Calculated properties

TiAg2Cs2S4 in No. 132 / rev-vdW-DF2 / average volume per atom: 27 Å^3/atom; vs measured: volume = 27.35 Å³/atom (153 K, diffraction)
nickelphosphide (trinickel phosphide) / r2SCAN, at 300 K with vibrations / average volume per atom: 11 Å^3/atom; vs measured: volume = 10.98 Å³/atom (diffraction)
perovskite KCoF3 in Pm-3m / r2SCAN+U, at 300 K with vibrations / average volume per atom: 14 Å^3/atom; vs measured: volume = 13.49 Å³/atom (diffraction)
hexavanadium tridecaoxide in No. 12 / SCAN / average volume per atom: 11 Å^3/atom; vs measured: volume = 11.49 Å³/atom (diffraction)